Simulation summary

Formula, Space group, System, Functional, Remark, Result, observed
tantalum(V) oxide (Ta2O5), "Pmmn, No. 59", "(010)-oriented surface, slab thickness = 19.5 Å", SevenNet-l3i5 (machine-learned potential), -, surface energy per unit area 0.66 J/m^2, -
In4AlN2Sb3, R3m, "(11-20) surface, 4.1 Å film", PBEsol, -, ionisation energy 4.98 eV, -
hcp Co, P63/mmc, -, SevenNet-0 (machine-learned potential), -, V/N 10.8 Å^3/atom, volume = 11.07 Å³/atom (diffraction)
In5P4As(100), "Imm2, No. 44", slab thickness = 8.5 Å, MACE-MPA-0 (machine-learned potential), -, surface energy per unit area 0.53 J/m^2, -
aluminum nitride (AlN), -, "(11-20)-oriented surface, slab thickness = 4.7 Å", vdW-DF-C09, -, surface energy per unit area 2.89 J/m^2, -
intermetallic ThCu2(10-11), "P6/mmm, No. 191", slab thickness = 10.1 Å, r2SCAN, -, density of states within about 0.2 eV of the Fermi energy 0.786 states/eV per atom, -
titanium iridium silicide (TiIrSi2), "Pmc2_1, No. 26", "(010)-oriented surface, slab thickness = 9.3 Å", r2SCAN, -, surface energy per unit area 1.65 J/m^2, -
metallic rhodium (Rh), -, "(311)-oriented surface, slab thickness = 12.5 Å", PBE, doubtful: it includes the strain energy of another functional's geometry, surface energy per unit area 2.57 J/m^2, -
alpha-germanium monoselenide, "Pnma, No. 62", "neutral Ge on the Se site, supercell size: 32 atoms, chemical potential limit: Se-rich", rVV10, -, energy of formation 2.55 eV, -
scandium indium nitride (Sc4InN5), "R-3m, No. 166", "neutral N vacancy (site 1 of 3), relative to the pure elements, supercell of 30 atoms", PET-OMat-S (machine-learned potential), -, energy of formation 1.96 eV, -
CuAlCr4S8, F-43m, "neutral S vacancy (next to 3 Cr and 1 Cu), 28-atom cell", LDA+U, -, net spin magnetisation per cell 26 Bohr magnetons; maximum local spin moment 3.508 Bohr magnetons, -
intermetallic Pd2AgSn2(11-20), "P3m1, No. 156", slab thickness = 8.9 Å, PET-OMat-S (machine-learned potential), -, surface energy per unit area 0.76 J/m^2, -
wurtzite InP, P63mc, "Pb substituting for In, 1 in 18", r2SCAN+rVV10, doubtful, net spin magnetisation per cell 0.500 Bohr magnetons; maximum local spin moment 0.057 Bohr magnetons, -
rock-salt yttrium bismuthide(001), -, slab thickness = 15.6 Å, WC, -, density of states within about 0.2 eV of the Fermi energy 0.135 states/eV per atom, -
AlBN2(010), "Cm, No. 8", slab thickness = 6.8 Å, PBEsol, -, surface energy per unit area 1.56 J/m^2, -
B20 manganese monosilicide, "P2_13, No. 198", -, WC, -, net spin moment 0.45 μB per atom, "saturation moment per atom = 0.2 μB (cubic B20, single crystal, SQUID magnetometry)"
intermetallic Au2Cu3(001), "C2/m, No. 12", slab thickness = 11.1 Å, PBEsol, -, electron work function 4.78 eV, -
orthorhombic strontium hafnate(001), "Pnma, No. 62", slab thickness = 5.7 Å, r2SCAN, -, E_vac − E_CBM 1.74 eV, -
Si2CGe, "R3m, No. 160", -, PBE, -, density of states within about 0.4 eV of the Fermi energy 0.186 states/eV per atom, -
cadmium telluride (CdTe), -, "(110)-oriented slab, thickness ~14 Å, Se replacing the outermost Te atoms", optB88-vdW, -, E_vac − E_CBM 4.42 eV, -
BeCd4Se2Te3, Cm, "(010) surface, 4.3 Å film", r2SCAN, -, ionisation energy 5.87 eV, -
In2AlAs2Sb, "Imm2, No. 44", "Ge-for-In substitution (next to 4 As), on 1 of 10 sublattice sites", PBEsol, -, cell parameter a 4.275 Å; cell length b 4.325 Å; mean dopant–neighbour distance over the 4 closest atoms 2.516 Å, -
vacancy-ordered double perovskite cesium hexachlorotungstate(IV), -, "(110)-oriented surface, slab thickness = 14.3 Å", r2SCAN, -, electron work function 4.24 eV, -
intermetallic Co2Al3, "C2/m, No. 12", "Fe-for-Co substitution, 8.33% Fe doping", PBEsol, -, density of states within about 0.4 eV of the Fermi energy 0.560 states/eV per atom, -
elpasolite cesium sodium lanthanum chloride, -, -, HSE03, -, calculated largest eigenvalue gap in the neighborhood of the Fermi level 6.363 eV; calculated electronic gap between occupied and empty levels 6.363 eV, -
BiSbTe3, "R3m, No. 160", "free-standing 2D crystal, number of layers: 2", MACE-MPA-0+D3(BJ) (machine-learned potential), -, cleavage energy 0.50 J/m^2, -
intermetallic Lu2Pd2In, -, "(100)-oriented slab, thickness ≈ 8 Å, indices referred to the ordered cell, Hf substituted for the outermost Lu", r2SCAN, doubtful, density of states within about 0.2 eV of the Fermi energy 0.711 states/eV per atom, -
indium aluminum arsenide (InAl5As6), "P1, No. 1", "neutral As vacancy (site 2 of 6), relative to the pure elements, supercell of 24 atoms", PET-OMat-S (machine-learned potential), -, energy of formation 2.40 eV, -
ZrSSe, "C2/m, No. 12", "free-standing 2D crystal, number of layers: 2", LAK, -, E_vac − E_CBM 5.21 eV, -
niobium digermanide (NbGe2), "P3_212, No. 153", "neutral Ge vacancy, 27-atom supercell", vdW-DF-cx, -, density of states within about 0.4 eV of the Fermi energy 0.385 states/eV per atom, -
WS3, Imma, "neutral Li interstitial, 32-atom cell", PBE, -, density of states within about 0.4 eV of the Fermi energy 0.484 states/eV per atom, -
ZrRuP, P31m, -, r2SCAN, -, cell parameter a 6.449 Å; lattice constant c 3.805 Å, -